Crystal	Space group	System	experimental value	Theory	Remark	Result
(100)-oriented SbSe4Sn2 surface	Fdd2, #43	slab thickness = 6.9 Å	-	hybrid DFT (HSE06)	-	work function 5.45 eV
La2MgSn9	P4/mmm, #123	-	-	r2SCAN+D3(BJ)	-	density of states within about 0.4 eV of the Fermi level 0.466 states/eV per atom
LaSiZn3	I4mm, #107	neutral La(Zn) (4-fold site), simulation box of 25 atoms	-	DFT-PBEsol	-	density of states within about 0.4 eV of the Fermi level 0.345 states/eV per atom
gadolinium orthovanadate (GdVO4)	-	slab model of the (100) surface, film thickness ~7 Å	-	hybrid DFT (HSE06)	-	magnetic moment 1.17 μB per atom
(100)-oriented O4SnZr surface	I-4m2, #119	slab thickness = 7.9 Å	-	DFT-PBEsol	-	theoretical band gap 2.76 eV
CuCo3Ni2S8	R3m	neutral Cu-on-Co antisite, 28-atom cell, from the pure elements	-	DFT (LDA)	doubtful: it includes the strain energy of another functional's geometry	formation energy 1.44 eV
Ti2Ir2Au	P4/mbm	Pt substituting for Ir, 1 in 12	-	BEEF-vdW	-	density of states within about 0.4 eV of the Fermi level 0.642 states/eV per atom
chalcopyrite magnesium silicon diphosphide	-	Br(P), 1/32 substitution	undoped MgSiP2 (chalcopyrite, I-42d): band gap = 2.03 eV (298 K, pseudodirect, E perpendicular to c, photoconductivity)	HISS	-	theoretical widest gap near the Fermi level 1.849 eV; theoretical gap between filled and empty levels 0.382 eV
U3O8	Cmmm	(100) surface, 3.5 Å film	U3O8 (Amm2): band gap = 1.89 eV (film, UV-vis spectroscopy)	DFT-PBEsol	doubtful	theoretical band gap 0.00 eV
(001)-oriented IrSnY surface	Pnma, #62	slab thickness = 11.9 Å	-	SevenNet-l3i5 (machine-learned potential)	-	surface energy 0.93 J/m²
CuHgF5	P-1	neutral Hg vacancy, 28-atom cell, from the pure elements	-	SevenNet-l3i5 (machine-learned potential)	-	formation energy 4.42 eV
gallium orthovanadate (GaVO4)	Cmcm, #63	Ge(Ga), 1/6 substitution	-	DFT-PBEsol	-	theoretical widest gap near the Fermi level 2.774 eV; theoretical gap between filled and empty levels 0.000 eV